{"formula": "Al1 Ga2 N3(11-20) surface", "sg": "P3m1, no. 156", "case": "8.0 Å film", "experiment": "Al1 Ga2 N3 (alloy, P63mc): band gap = 4.09 eV (film, photoluminescence peak)", "xc": "r²SCAN+rVV10", "calculated band gap Eg [eV]": 1.95}
{"formula": "C5 Hf2 Nb1 Ta2", "sg": "Cm, no. 8", "case": "Hf_Ta^× (site 1 of 2), 30-atom cell", "xc": "PBE", "remark": "doubtful: it relaxed to a cell whose proportions differ from the given one's by over 8%", "average DOS within approximately ±0.4 eV of the Fermi level [states/eV per atom]": 0.272}
{"formula": "hcp iridium", "experiment": "Ir (phase not stated): band gap = 0 eV (metallic, no gap)", "xc": "r²SCAN+rVV10", "calculated band gap Eg [eV]": 0.00}
{"formula": "rhombohedral aluminium carbide", "experiment": "band gap = 3.0 eV (approximate value)", "xc": "r2SCAN", "calculated largest spacing between adjacent energy levels near the Fermi level [eV]": 1.680, "calculated energy gap between occupied and unoccupied states [eV]": 1.680}